Calculated properties

## CrF2 in P2_1/c, no. 14
DFT (PBE) results
calculated band gap Eg: 0.7 eV

## Li2NbBiO6 in R-3, (11-20) surface, 7.8 Å film
vdW-DF-cx results
calculated band gap Eg: 0.9 eV

## AlGa3O6 in R3, no. 146
PBEsol+D3(BJ) results
calculated band gap Eg: 3.0 eV
experiment: Al0.5Ga1.5O3 (alloy, monoclinic beta, C2/m): band gap = 5.15 eV (film, XPS energy loss onset)

## Ge-III
HSE06@PBE results
calculated band gap Eg: 0.7 eV

## CsTaTe3 (10-10) surface in P6_3/mmc, no. 194, 13.8 Å film
WC results
calculated band gap Eg: 0.0 eV

## ZrO2 in Pca21
GLLB-SC results
calculated band gap Eg: 7.0 eV
experiment: ZrO2 (phase not stated): band gap = 5.8 eV (gate oxide)

## LiSbTe2 in P-3m1, no. 164
DFT (PBEsol) results
calculated band gap Eg: 0.5 eV

## KTaO3 in R-3, no. 148
BLYP results
calculated band gap Eg: 4.4 eV
experiment: KTaO3 (perovskite, Pm-3m): band gap = 3.6 eV

## 3R-WS2 in R3m, sheet, 2 layers
DFT (PBEsol) results
calculated band gap Eg: 1.4 eV
experiment: WS2 (R3m): optical gap = 2.12 eV (nanostructure, 1 layer, 12 K, reflection contrast)

## SnGeO4 (010) surface in Cmmm, no. 65, 6.6 Å film
HSE06@PBE results
calculated band gap Eg: 2.9 eV

## HfZrS4 in C2/m, sheet, 1 layer
HSE06@PBE results
calculated band gap Eg: 2.2 eV

## TaW2MoN4 (11-20) surface in P3m1, no. 156, 7.2 Å film
WC results
calculated band gap Eg: 0.0 eV

## ScInAl2N4 in P3m1, no. 156
B3LYP results
calculated band gap Eg: 3.2 eV

## HgTe (110) surface in F-43m, no. 216, 14.1 Å film
hybrid DFT (HSE06) results
calculated band gap Eg: 0.8 eV
experiment: bulk HgTe (F-43m): band gap = 0.0 eV (300 K)

## K3P (0001) surface in P6_3/mmc, no. 194, 4.9 Å film
DFT-LDA results
calculated band gap Eg: 0.3 eV

## AlCu (100) surface in C2/m, no. 12, 4.3 Å film
DFT-LDA results
calculated band gap Eg: 0.0 eV
experiment: bulk AlCu (body-centered orthorhombic): band gap = 0 eV (metallic, no gap)

## Si2CN4 (100) surface in Aea2, no. 41, 11.1 Å film
DFT (PBE) results
calculated band gap Eg: 3.7 eV

## Zn2SeS in Pmn2_1, no. 31
HSE06@PBE results
calculated band gap Eg: 2.7 eV

## TaVO5 in P2_1/m, no. 11
hybrid DFT (HSE06) results
calculated band gap Eg: 3.0 eV

## Hf2SeS3 in P-3m1, no. 164
DFT (PBEsol) results
calculated band gap Eg: 0.7 eV

## TiMoSi2 (010) surface in P2_1/m, no. 11, 6.0 Å film
DFT (PBE) results
calculated band gap Eg: 0.0 eV

## Y4S3O3 in Pnc2, no. 30
HSE06@PBE results
calculated band gap Eg: 3.8 eV

## ScAlO3 in R3c, no. 161
PBEsol0 results
calculated band gap Eg: 7.3 eV

## 2H-WTe2
rev-vdW-DF2 results
calculated band gap Eg: 0.8 eV
experiment: WTe2 (1T' monolayer, Pmn21): band gap = 0.06 eV (monolayer, film, ARPES)

## γ-GaSe, freestanding sheet, 1 layer
HSE06@PBE results
calculated band gap Eg: 2.9 eV
experiment: GaSe (R3m): band gap = 3.5 eV (film, doped, 1 layer, 77 K, Scanning tunnelling spectroscopy)

## Au2O3 (010) surface in Fdd2, no. 43, 12.8 Å film
DFT (PBEsol) results
calculated band gap Eg: 0.2 eV

## HfSiO4 (001) surface in P2_1/c, no. 14, 10.0 Å film
HSE06@PBE results
calculated band gap Eg: 5.1 eV
experiment: bulk HfSiO4 (amorphous): band gap = 6.0 eV

## SnSiGe2 (10-10) surface in P6_3mc, no. 186, 10.7 Å film, hydrogen-capped
BLYP results
calculated band gap Eg: 0.5 eV

## HfTe2 in P-3m1, no. 164
vdW-DF-cx results
calculated band gap Eg: 0.0 eV

## rhombohedral Bi2Se3, freestanding sheet, 1 layer
HSE06@PBE results
calculated band gap Eg: 1.5 eV
experiment: Bi2Se3 (tetradymite-type layered, R-3m): optical gap = 0.82 eV (few layers, film, 2 layers, optical absorption)

## Sn2TeS2Se in Cm, sheet, 2 layers
vdW-DF-cx results
calculated band gap Eg: 0.0 eV

## Lu (11-20) surface in P6_3/mmc, no. 194, 10.4 Å film
DFT (PBEsol) results
calculated band gap Eg: 0.0 eV
experiment: bulk Lu (P63/mmc): band gap = 0 eV (a metal, no gap)